Mg₅Se₄Te in I4̄m2, #119 by rVV10 -> CBM effective mass 0.18 m_0
ZrHgS₂ in C2/c, #15, (100) surface, 12.4 Å film by BLYP (remark: doubtful: it includes the strain energy of another functional's geometry) -> surface energy 0.36 J m⁻²
La₈SiSb₅ in I4̄, #82 by HSE -> electronic density of states near the Fermi level (within about 0.4 eV) 0.784 states/eV per atom
CaCu₃Si₃GeO₁₂ in R3̄, #148 by HSE -> density ρ 5.612 g/cc, mean nearest-neighbour (NN) spacing 1.855 angstrom, cell length a 9.901 angstrom, cell length c 6.060 angstrom, mean separation ⟨d⟩ between germanium and its 6 closest neighbors 1.881 angstrom, mean separation ⟨d⟩ between silicon and its 6 closest neighbors 1.806 angstrom
TiRuRhZn, (110) surface slab, about 9 Å thick, with Co for the outermost Rh by GGA-PBEsol -> electronic density of states near the Fermi level (within about 0.2 eV) 0.809 states/eV per atom
NaNiO2 in Pmmn, (010) surface, 4.5 Å film by GGA-PBEsol -> E_vac − EF 3.98 eV
NdP in Fm3̄m, #225 by PBEsol+SOC (remark: doubtful) -> largest local spin magnetic moment μ_spin 2.803 μB, maximum absolute site-resolved orbital moment m_orb 2.108 μB; vs experiment: ordered moment = 1.83 μB (for Nd, powder neutron diffraction)
TaW₂ in P6₃/mmc, #194 by BLYP -> computed VBM–CBM gap 0.00 eV